Simulation summary

Task: estimate the DFT-r2SCAN result for HfZrGe2O8 (space group Cm) (remark: without LO-TO splitting).
Answer: top zone-centre optical mode 893 1/cm

Q: What does r²SCAN+D3(BJ) give for Janus SnSSe ((0001) plane strained biaxially by -2.4%)?
A: The computed direct gap E$_{g}$,dir is 1.690 eV.

Task: estimate the PBE+D3(BJ) result for rhombohedral ordered In$_{0.5}$Ga$_{0.5}$S (space group R3m, No. 160).
Answer: elastic tensor component C$_{13}$ 12.47 GPa, elastic tensor component C$_{33}$ 38.18 GPa and elastic tensor component C$_{44}$ 12.06 GPa

Task: estimate the DFT-PBEsol result for a sheet of TiS2 (remark: without LO-TO splitting).
Answer: top zone-centre optical mode 387 1/cm

Q: What does DFT (LDA) give for YNi3 (space group Pm-3m)?
A: The formation enthalpy is -0.25 eV atom⁻¹.

Q: What does EAM (force field) give for monoclinic TaMoCo$_{3}$Ni$_{3}$ (space group Pm, No. 6) ((001) plane strained biaxially by -1.5%)?
A: The cell volume per atom is 12.1 Å^3/atom.

Q: What does DFT-PBE give for In5AlN6 (space group R3) (-3.6% biaxial strain in the (0001) plane, other dimensions held)?
A: The electron effective mass m* is 0.06 m0.

Q: What does DFT-PBE give for corundum-type Ga$_{2}$O$_{3}$?
A: The ε(0) is 16.2.
When Ga2O3 (alpha, corundum, R-3c) is measured, the static permittivity is 12.14 (film, in the basal plane, 300 K, infrared ellipsometry with LST relation).

Task: estimate the r²SCAN0 result for monoclinic Rb$_{2}$Mg$_{8}$YLuSb$_{8}$ (space group C2/m, No. 12) ((001) plane strained biaxially by -2%).
Answer: computed direct gap E$_{g}$,dir 1.916 eV

Q: What does MACE-MPA-0 (machine-learned potential) give for rhombohedral Zn$_{2}$HfSiO$_{6}$ (space group R3, No. 146) (remark: without LO-TO splitting)?
A: The top zone-centre optical mode is 672 1/cm.

Task: estimate the SevenNet-l3i5 (machine-learned potential) result for WSiC2 (space group P3m1) (P3m1 order with 38% unlike pairs).
Answer: highest Gamma-point phonon wavenumber of the calculated cell 864.3 1/cm and relative energy vs. P63mc ordering -20.87 meV per atom

Q: What does DFT-r2SCAN give for orthorhombic BiSeCl (space group Pnma, No. 62)?
A: The electron effective mass m* is 0.33 m0.

Task: estimate the DFT (LDA) result for monoclinic Bi$_{3}$SbS$_{2}$Te$_{4}$ (space group Cm, No. 8) ([100]–[010] shear strain: +2.25%).
Answer: computed VBM–CBM gap 0.00 eV

Task: estimate the DFT-PBE result for orthorhombic ordered Si$_{0.5}$Sn$_{0.5}$ (space group Imm2, No. 44).
Answer: cell volume per atom 27.8 Å^3/atom

Task: estimate the DFT-PBE result for TaWCN (space group P3m1).
Answer: D(E$_{F}$) 0.190 states/eV per atom

Task: estimate the EAM (force field) result for L12 Fe$_{3}$Ni.
Answer: cell volume per atom 10.6 Å^3/atom

Task: estimate the DFT-PBE result for V6CoNi (space group Pm-3) (+3% uniaxial strain along [001]).
Answer: computed VBM–CBM gap 0.00 eV

Q: What does DFT (LDA) give for rhombohedral ordered Ga$_{0.6}$Al$_{0.4}$Sb (space group R3m, No. 160)?
A: The cell volume per atom is 28.0 Å^3/atom.

Task: estimate the MACE-MPA-0 (machine-learned potential) result for O3-NaCoO2 (space group R-3m).
Answer: highest Gamma-point phonon wavenumber of the calculated cell 430.5 1/cm

Q: What does HSEsol give for Ga2Al2As3Bi (space group Pm) (+1% uniaxial strain along [100], other dimensions held) (remark: doubtful: the step to a band edge, which was taken from another method's bands, may not hold here)?
A: The computed VBM–CBM gap is 0.00 eV.

Q: What does DFT-PBE give for cubic PbTiO$_{3}$ (space group Pm$\bar{3}$m, No. 221) (in the BaTiO$_{3}$ lattice)?
A: The computed direct gap E$_{g}$,dir is 1.711 eV.

Task: estimate the HSE06@PBE result for orthorhombic CsNbO$_{3}$ (space group Amm2, No. 38).
Answer: computed direct gap E$_{g}$,dir 6.077 eV

Q: What does PET-OMat-S (machine-learned potential) give for cubic TaC ((001) plane strained biaxially by -3%)?
A: The strain energy per atom is 53.62 meV per atom and the avg. in-plane stress (+ = tension) is -27.66 GPa.

Task: estimate the DFT (LDA) result for hexagonal diamond Si (space group P6$_{3}$/mmc, No. 194) (uniaxial [1$\bar{1}$00] strain of +0.5%).
Answer: cell volume per atom 19.6 Å^3/atom
In the lab, unstrained Si (Fd-3m) shows a volume of 20.02 Å³/atom (300 K, diffraction).

Q: What does PBE+U give for orthorhombic Cu$_{2}$CoSiO$_{4}$ (space group Pmn2$_{1}$, No. 31)?
A: The formation enthalpy is -1.66 eV atom⁻¹.

Q: What does LAK give for T-La2CuO4 (space group I4/mmm) (+3.6% biaxial strain in the (110) plane)?
A: The DOS within ~0.2 eV of E$_{F}$ is 0.123 states/eV per atom.

Q: What does PET-OMat-S (machine-learned potential) give for Ni7Al2Ga2 (space group P-6m2)?
A: The lowest zone-centre optic mode frequency (negative when imaginary) is -63.62 1/cm.

Q: What does DFT (LDA) give for Cs2HgI4 (space group P21) (remark: doubtful: it includes the strain energy of another functional's geometry)?
A: The formation enthalpy is -1.36 eV atom⁻¹.

Q: What does SevenNet-l3i5 (machine-learned potential) give for Sc2MnSiN4 (space group P-6m2) (remark: doubtful: it relaxed to a cell whose proportions differ from the given one's by over 8%)?
A: The formation enthalpy is -0.83 eV atom⁻¹.

Task: estimate the DFT-HSE06 result for tetragonal Sr$_{2}$ZrTiO$_{6}$ (space group P4mm, No. 99).
Answer: computed VBM–CBM gap 4.16 eV

Q: What does DFT-r2SCAN give for tetragonal Nb$_{5}$Cu$_{4}$Si$_{4}$ (space group I4/m, No. 87) ((001) plane strained biaxially by +1%)?
A: The DOS within ~0.4 eV of E$_{F}$ is 0.326 states/eV per atom.

Task: estimate the DFT-PBEsol result for orthorhombic TiTa$_{2}$NbO$_{8}$ (space group Immm, No. 71) (+3% [100] uniaxial strain, lateral dimensions fixed).
Answer: DOS within ~0.4 eV of E$_{F}$ 0.594 states/eV per atom, strain energy per atom 10.15 meV per atom and uniaxial stress σ (positive in tension) 9.688 GPa